intermetallic La2Rh (space group Fm-3m, No. 225) | optB88-vdW | volume per atom 29.3 Å3/atom
Al2BP3 (space group Imm2, No. 44), +2.25% equibiaxial strain in (001) | DFT (LDA) | volume per atom 17.3 Å3/atom
strontium iridium oxide (SrIrO3) (space group Imma, No. 74) | DFT-r2SCAN | volume per atom 12.3 Å3/atom
intermetallic MoTaNb2W4 (space group C2/m, No. 12) | r²SCAN+SOC | volume per atom 16.5 Å3/atom
Ge2Si (space group Imm2, No. 44) | DFT-PBEsol | volume per atom 21.8 Å3/atom
intermetallic HfRu2In (space group Immm, No. 71) | MACE-MPA-0 (machine-learned potential) | volume per atom 16.9 Å3/atom
AgNO3 (space group R-3c, No. 167) | DFT-PBEsol | volume per atom 9.1 Å3/atom [measured: AgNO3 (Pbca): volume 12.97 Å³/atom (diffraction)]
Cs3BO3 (space group P63/m, No. 176) | DFT-r2SCAN | volume per atom 29.7 Å3/atom
cesium potassium iodide (Cs3KI4) (space group Cmmm, No. 65) | r²SCAN+D4 | volume per atom 54.6 Å3/atom
intermetallic Rh2CdSn3 (space group Fmmm, No. 69) | PET-MAD-S 1.6 (machine-learned potential) | volume per atom 21.5 Å3/atom
Pb3Hg5S6Se2 (space group P3m1) | HISS | volume per atom 29.5 Å3/atom
S (space group Cmcm, No. 63), P = 8 GPa | rVV10 | volume per atom 19.4 Å3/atom [measured: S (Fddd) at ambient pressure: volume 25.76 Å³/atom (298 K, diffraction)]